LiRbTe2 in #194
functional: HSE
calculated smallest valence-to-conduction band gap at the same k-point: 0.762 eV

α-MoO3 in #62
functional: rVV10
calculated smallest valence-to-conduction band gap at the same k-point: 2.696 eV
experiment: MoO3 (orthorhombic alpha-MoO3, Pnma): smallest direct gap 3.2 eV (nanostructure, diffuse reflectance spectroscopy)

GeSiC2 in #187, under 8 GPa
functional: GFN1-xTB (tight binding)
calculated smallest valence-to-conduction band gap at the same k-point: 0.592 eV

Al2GaBN4 in #6, under 12 GPa
functional: HSE06@PBE
calculated smallest valence-to-conduction band gap at the same k-point: 4.931 eV

Zr2PbBaO6 in #25, uniaxial strain ∥ [100]: -2.4%
functional: DFT-LDA
calculated smallest valence-to-conduction band gap at the same k-point: 3.521 eV

InAl3P2As2 in #42
functional: HSE06@PBE
calculated smallest valence-to-conduction band gap at the same k-point: 2.134 eV

Al4TeSe2S in P3m1
functional: HSE06@PBE
calculated smallest valence-to-conduction band gap at the same k-point: 2.014 eV

SnCdO2 in #99
functional: PBE+D3(BJ)
calculated smallest valence-to-conduction band gap at the same k-point: 1.072 eV